r²SCAN+rVV10 predicts that Pca21 Sr:ZrO2 (6.25% Sr on the cation sublattice, 3.12% compensating V_O on the O sublattice, dopants filling adjacent (001) cation planes in sequence) (stress-free, Zr30Sr2O62 cell) has a volume/cation of 34.42 Å3 and an average anion off-centring along the polar direction, relative to the fluorite sites of 0.244 Å. harmonic transition-state theory on optB88-vdW//rev-vdW-DF2 predicts that the reaction Ti(cyclo[CCHCHCHCH])(CH3)2(Cp)* → Ti(CH3)2(Cp)* + cyclo[CCHCHCHCH]* on Al-terminated Al3Ti(110) (remark: the same calculation in rev-vdW-DF2 missed its lab check on barriers; the barrier may be too low, as DFT didn't follow the whole path) has a log10(kf/s⁻¹) at 200 °C of 4.0, a log10(kf/s⁻¹) at 300 °C of 5.7, a log10(kf/s⁻¹) at 400 °C of 6.9 and a log10 of the reverse rate coefficient in s⁻¹ per surface site at 300 °C, for unit coverages of the reacting species of 6.2. hybrid DFT (HSE06) gives a substitutional aluminum impurity at the zirconium site (Al_Zr) in ZrO2 in No. 137 (remark: the host's gap may be too narrow; not checked against measurements) a charge-state transition level (-/+) referenced to the VBM of 1.59 eV and a charge-state transition level (-/+) under the CBM of 4.15 eV. LAK on r²SCAN geometries gives an O atom (bonded to 3 In; 2.97 Å from the defect) at interstitial H (charge +1; as a hydroxyl; nearest metals Zn at 2.5 Å, In at 2.6 Å, In at 2.9 Å, In at 3.1 Å and Ga at 3.2 Å) in amorphous phase of In-Ga-Zn-O with 4:2:3 cation stoichiometry (remark: such values missed their lab check; a learned potential made the glass) a ¹⁷O quadrupole coupling constant (C_Q) of 5.99 MHz. HSE06 on r²SCAN geometries gives an O atom (bonded to 1 Ga and 3 Zn; 2.89 Å from the defect) at an O vacancy holding two H (charge +2; as one H on metal and a hydroxyl; the missing O was bonded to 3 In and 1 Ga; nearest metals In at 2.1 Å, In at 2.2 Å, Ga at 2.3 Å, In at 2.4 Å and Ga at 3.4 Å) in am-InGaZnO4 (remark: such values missed their lab check; a learned potential made the glass; the sign means little, as η is near 1) a ¹⁷O quadrupole coupling constant (C_Q) of 4.07 MHz. optB88-vdW//rev-vdW-DF2 predicts that CH2OH* → CHOH* + H* on Cu(111) (remark: not checked against measurements) has a reaction energy E_rxn, non-interacting separate adsorbates of 0.47 eV. r²SCAN+rVV10//rev-vdW-DF2 predicts that the reaction of adsorbed Si2H6 with adsorbed Br to give adsorbed SiH3SiH2 and HBr on the Si-terminated hexagonal MoSi2(10-11) surface (remark: the same calculation in rev-vdW-DF2 missed its lab check; the surface itself rearranges) has an activation energy relative to the separately adsorbed reactants of 1.69 eV. PBE0-D3(BJ) on r²SCAN+rVV10 geometries gives the reaction Al-O + H2S → Al-SH + H-O of one molecule with one Al-O bond in Al2O3 in non-crystalline form (mean over 3 typical bonds) (remark: the same calculation in r2SCAN+rVV10 missed its lab check on reaction energies; a learned potential made the glass; the search is unsure in glasses with a metal; many such bonds gave no path; at some sites the attacked bond doesn't fully break; at some sites it includes a lasting rearrangement of the glass) a reaction energy relative to the gas-phase molecule and the pristine glass (negative = exothermic) of 2.82 eV. In the lab, ReHfSi (P-62m) shows a = 6.924, c = 3.389 Å (X-ray powder diffraction). DFT (r2SCAN) predicts that ReHfSi in No. 189 has a lattice parameter a of 6.936 Å and a lattice parameter c of 3.382 Å. ωB97M-V//r²SCAN+rVV10 predicts that the reaction Zr(OCH3)4* → Zr vacancy + Zr(OCH3)4(g) at a top Zr atom (originally bonded to 6 F) on β-ZrF4(100) surface (1.54 nm² cell) (remark: not checked against measurements; a state may be metastable) has a desorption energy (E_des) of the etch product of 4.16 eV. PBE0-D3(BJ)/SMD//B3LYP-D4 predicts that aqueous-phase Si–C scission by F⁻ in the Si(OH)3-CH2SiH3 cluster model of SiC or SiCO (no further explicit waters, etchant at 1 mol/L, associative path) (remark: this method missed its lab check; with so few waters the separated reactants lie too high, so the etchant seems too reactive) has a G(reactant complex) − G(separated reactants) at 25 °C of -38.8 kJ/mol, a ΔG‡(TS1) vs. separated reactants (Si–F formation, 25 °C) of -6.7 kJ/mol, a Gibbs free energy change for forming the intermediate adduct from the separated reactants at 25 °C of -27.0 kJ/mol, a ΔG(isolated reactants → transition state 2) for Si–C cleavage accompanied by H transfer at 25 °C of 50.5 kJ/mol and a ΔG(separated reactants → product complex) at 25 °C of -101.3 kJ/mol. DFT (PBEsol) gives an isolated Ir adatom on two pseudomorphic Ru layers grown on Ir(111) (remark: the same calculation in r2SCAN+rVV10 missed its lab check on metal adatoms; the added element's arrangement is assumed) an adsorption energy relative to the free atom (negative = bound) of -7.138 eV. DFT (r2SCAN) predicts that 3C-SiC (F-43m) with N on 6.25% of the Si sites (3.0×10²¹ cm⁻³) (periodic array of neutral dopants, at the undoped r2SCAN lattice, site symmetry 3m, no spin-orbit coupling) (remark: not checked against measurements; the valence band edge is ill-defined) has a computed ⟨E⟩ − Ev of the majority-spin impurity band in the bandgap of 1.05 eV, a computed bottom of the majority-spin impurity band in the band gap, measured from the valence band maximum of 0.67 eV, a computed height of the majority-spin in-gap dopant band top above the VB edge of 1.30 eV, a fractional occupation of the majority-spin impurity band in the band gap of 100 %, a N site-projected character of the majority-spin impurity band (IB) within the bandgap of 36 % and a contribution of the atoms neighboring N to the majority-spin in-gap impurity band of 32 %. scalar-relativistic CCSD(T) gives the nitrogen–krypton neutral-atom pair in isolation (lowest electronic state found, relative to the separate atoms) (remark: not checked against measurements; less sure, as one determinant describes the pair poorly) a pair potential V(r) at r = 0.5 Å of 551.9 eV. r²SCAN+rVV10 gives the reaction O-AlCl2* + H2O → O-AlCl(OH)* + HCl (co-reactant's ligand exchange; following O-H* + AlCl3 → O-AlCl2* + HCl; the grafted Al is bonded to one O and one OH of the surface) on hydroxylated α-cristobalite SiO2(101) with 4.9 single silanols per nm² (1.63 nm² cell) a difference in zero-point energy between the transition state and the adsorbed state of 0.00 eV, a ZPE correction to the transition state energy, referenced to the separated reactants of 0.07 eV, a ZPE correction to the adsorption energy of the unreacted adsorbed state of 0.06 eV and a difference in zero-point energy between the separated products and the separated reactants (products minus reactants) of -0.06 eV. r²SCAN-D4//ωB97X-D3(BJ) gives the gas-phase ion-pair formation e⁻ + Ni(dmamp)2 → Ni(dmamp)⁻ + dmamp⁺ (rearranged) + e⁻ (dmamp: 1-dimethylamino-2-methyl-2-propoxo) (remark: not checked against measurements; a ground state's spin is unsure) a 0 K thermochemical threshold energy of 9.06 eV.